Compound  Space group  Case  Functional  Remark  Result  measured
zinc-blende SiGe  F-43m  at 2 GPa  optB86b-vdW  -  harmonic average of the effective mass of holes over crystal directions 0.152 m₀  -
In2AlP3  I-4m2, tetragonal  -  DFT-r2SCAN  -  harmonic average of the effective mass of holes over crystal directions 0.243 m₀  -
wurtzite BeO  -  -  TASK  -  harmonic average of the effective mass of holes over crystal directions 1.076 m₀  -
AgNO3  R-3c  on the lattice of NaNO3  PBE+D3  -  harmonic average of the effective mass of holes over crystal directions 2.234 m₀  -
ordered Mg0.5Zn0.5O  P3m1, trigonal  -  DFT-PBEsol  doubtful  harmonic average of the effective mass of holes over crystal directions 0.743 m₀  -
AlAs  -  -  AM05  -  harmonic average of the effective mass of holes over crystal directions 0.228 m₀  -
3C-SiC  F-43m  +1% uniaxial strain along [110]  DFT-PBEsol  -  harmonic average of the effective mass of holes over crystal directions 0.492 m₀; Voigt–Reuss–Hill shear modulus 185.8 GPa; isotropic Young's modulus in the Voigt–Reuss–Hill (VRH) scheme 433.2 GPa; strain energy 1.378 meV per atom; tension-positive uniaxial stress 4.454 GPa  unstrained SiC (3C, F-43m): hole mass = 0.45 m_e; unstrained SiC (F-43m): Young's modulus = 450 GPa (polycrystal, CVD, average of commercial grades); unstrained SiC (zinc blende (3C, beta), F-43m): shear modulus = 192 GPa (quoted earlier experiment)
dolomite CaMgC2O6  -  -1% biaxial strain in the (0001) plane  DFT-r2SCAN  doubtful  harmonic average of the effective mass of holes over crystal directions 4.086 m₀  -
BN  F-43m  -1% biaxial strain in the (111) plane  DFT-PBE  -  harmonic average of the effective mass of holes over crystal directions 0.520 m₀; strain energy 3.908 meV per atom; mean in-plane stress (negative in compression) -10.71 GPa  -
ordered Cd0.5Zn0.5S  P-4m2, tetragonal  at 0.5 GPa  DFT-PBEsol  -  harmonic average of the effective mass of holes over crystal directions 0.317 m₀  -
ordered AgAl0.5In0.5Te2  I-4, tetragonal  -  DFT (LDA)  -  harmonic average of the effective mass of holes over crystal directions 0.168 m₀; Voigt–Reuss–Hill shear modulus 16.96 GPa; isotropic Young's modulus in the Voigt–Reuss–Hill (VRH) scheme 45.97 GPa; max. Γ phonon freq. (computed cell) 303.0 cm^-1; formation energy referenced to the I-42d phases of AgInTe2 and AgAlTe2 0.810 meV per atom; isotropic Poisson ratio (VRH) 0.355  -
cubic Rb2S  -  at 6 GPa  DFT (LDA)  doubtful  harmonic average of the effective mass of holes over crystal directions 1.708 m₀  -
hydrophilite (CaCl2)  -  -  DFT-PBE  -  harmonic average of the effective mass of holes over crystal directions 2.868 m₀  -
zinc-blende ZnS  F-43m  at 9 GPa  GLLB-SC  -  harmonic average of the effective mass of holes over crystal directions 0.401 m₀  ZnS (zincblende, F-43m) at ambient pressure: hole mass = 0.59 m_e (300 K)
InP  -  +1.2% uniaxial strain along [110]  DFT-PBE  -  harmonic average of the effective mass of holes over crystal directions 0.087 m₀; strain energy 0.954 meV per atom; tension-positive uniaxial stress 0.982 GPa  unstrained InP (F-43m): hole mass = 0.4 m_e (averaged)
InAlO3  R3m, rhombohedral  -  rev-vdW-DF2  doubtful  harmonic average of the effective mass of holes over crystal directions 1.531 m₀  -
GaBNP  P3m1, trigonal  +3% biaxial strain in the (0001) plane  DFT-r2SCAN  -  harmonic average of the effective mass of holes over crystal directions 0.377 m₀; strain energy 26.89 meV per atom; mean in-plane stress (negative in compression) 11.44 GPa  -
LuScInN3  I4mm  -  DFT-PBEsol  -  harmonic average of the effective mass of holes over crystal directions 0.323 m₀; Voigt–Reuss–Hill shear modulus 125.8 GPa; isotropic Young's modulus in the Voigt–Reuss–Hill (VRH) scheme 308.8 GPa; elastic stiffness coefficient c11 372.1 GPa; elastic stiffness coefficient c12 79.62 GPa  -
rock-salt NaBr  Fm-3m, cubic  at 4 GPa  DFT-r2SCAN  -  harmonic average of the effective mass of holes over crystal directions 0.880 m₀  -
CdTe  -  +1.2% biaxial strain in the (001) plane  PBE+D3(BJ)+SOC  -  harmonic average of the effective mass of holes over crystal directions 0.088 m₀  unstrained CdTe (zincblende, F-43m): hole mass = 0.66 m_e (77 K)
B3 ZnO  -  +1% biaxial strain in the (001) plane  DFT-r2SCAN  -  harmonic average of the effective mass of holes over crystal directions 0.490 m₀; strain energy 0.775 meV per atom; mean in-plane stress (negative in compression) 1.011 GPa  unstrained ZnO (wurtzite, P63mc): hole mass = 0.59 m_e (single value)
antifluorite Na2S  -  -  DFT-r2SCAN  doubtful  harmonic average of the effective mass of holes over crystal directions 1.103 m₀  -
MgZn2O3  I-4m2  +4.5% uniaxial strain along [001], other dimensions held  GLLB-SC  -  harmonic average of the effective mass of holes over crystal directions 0.844 m₀  -
rock-salt NaCl  Fm-3m  -  PBEsol+D3  -  harmonic average of the effective mass of holes over crystal directions 1.242 m₀  -